Computed values

- Zn₂CdMgO₄ (#6): GGA-PBE ΔEf -1.62 eV/atom
- PbB2SnO6 (R-3): r²SCAN (remark: doubtful: it includes the strain energy of another functional's geometry) ΔEf -2.18 eV/atom
- InSc₂YN₄ (#10), +2.4% biaxial strain in the (001) plane: GGA-PBEsol hole conductivity effective mass (directional harmonic mean) 0.372 m₀, energy relative to the unstrained structure 17.48 meV per atom, ⟨σ∥⟩ (tension positive) 9.305 GPa
- lonsdaleite-type tin: AM05 compression modulus 41 GPa; vs lab value: Sn (I41/amd): bulk modulus 52 GPa (polycrystal, annealed, commercial purity)
- PbSnCl₄ (#10): r²SCAN hole conductivity effective mass (directional harmonic mean) 1.266 m₀
- SnInCu₉Sb (#99): PBE+D3(BJ) density of states within about 0.4 eV of the Fermi energy 0.300 states/eV per atom
- 3R graphite (carbon), started as R-3m (form 1): r2SCAN+rVV10 V/N 8.7 Å³/atom; vs lab value: volume 8.74 Å³/atom (diffraction)
- V₄RuCo (#123): AM05 (remark: doubtful: it includes the strain energy of another functional's geometry) ΔEf 0.44 eV/atom
- NbSi (#65): GGA-PBE density of states within about 0.2 eV of the Fermi energy 0.531 states/eV per atom
- BiCu₂InSb₂ (#160): PET-OMat-S (machine-learned potential) V/N 24.2 Å³/atom
- In₈P₃As₂Sb₃ (#6), +1.5% biaxial strain in the (100) plane: SevenNet-0 (machine-learned potential) energy relative to the unstrained structure 2.583 meV per atom, ⟨σ∥⟩ (tension positive) 0.890 GPa
- ordered Zn₀.₅Hg₀.₅S (#115), +1.5% uniaxial strain along [100], other dimensions held: GW (G0W0 from PBE) calculated bandgap 1.08 eV
- PtCoHfSi₂ (#119): DFT-LDA calculated bandgap 0.00 eV
- CrFeB8 (P2/m), +2.4% biaxial strain in the (001) plane: GGA-PBEsol cell parameter a 4.692 angstrom, cell parameter along the b axis 2.993 angstrom, lattice parameter c 5.324 angstrom, ρ 4.315 g cm⁻³, average nearest-neighbor distance 1.776 angstrom, shortest bond length from B to its first coordination sphere 1.702 angstrom
- gold dioxide (#225): MACE-MPA-0 (machine-learned potential) (remark: doubtful: it includes the strain energy of another functional's geometry) relative energy E_rel (reference: Cmcm structure) 130.4 meV per atom
- AlInBaO₄ (#160): MACE-MPA-0 (machine-learned potential) second-order elastic constant C11 118.0 GPa, second-order elastic constant C12 89.35 GPa, second-order elastic constant C13 93.31 GPa, second-order elastic constant C33 242.2 GPa, second-order elastic constant C44 -82.05 GPa
- TeO2 (P212121): PW91 calculated bandgap 2.83 eV; vs lab value: TeO2 (P41212): band gap 3.58 eV (powder, 295 K, diffuse reflectance)
- ReSnSe₄ (#10), at 1 GPa: GGA-PBE net magnetization 0.00 μ_B/atom
- Fe₄RuPd (#67), +1.2% biaxial strain in the (001) plane: GGA-PBE net magnetization 1.91 μ_B/atom
- Ga3AlN2As2 (Cmm2), +0.5% biaxial strain in the (001) plane: GGA-PBEsol cell parameter a 7.149 angstrom, cell parameter along the b axis 7.225 angstrom, lattice parameter c 5.043 angstrom, ρ 5.279 g cm⁻³, average nearest-neighbor distance 2.104 angstrom, shortest bond length from Ga to its first coordination sphere 2.071 angstrom
- Mn₃RuN (#5): GGA-PBE (remark: not the ground state; doubtful) density of states within about 0.2 eV of the Fermi energy 1.025 states/eV per atom, degree of spin polarisation around EF 9.44 %, largest atomic spin magnetic moment 2.049 Bohr magnetons
- tetragonal perovskite barium titanate: rigid-ion Morse (force field) relative energy E_rel (reference: Pm structure) 0.00 meV per atom
- w-boron nitride (#186), +1.6% biaxial strain in the (10-10) plane: revPBE energy relative to the unstrained structure 9.502 meV per atom, ⟨σ∥⟩ (tension positive) 15.23 GPa
- PbHfSr₂O₆ (#87): r²SCAN (remark: doubtful) hole conductivity effective mass (directional harmonic mean) 2.574 m₀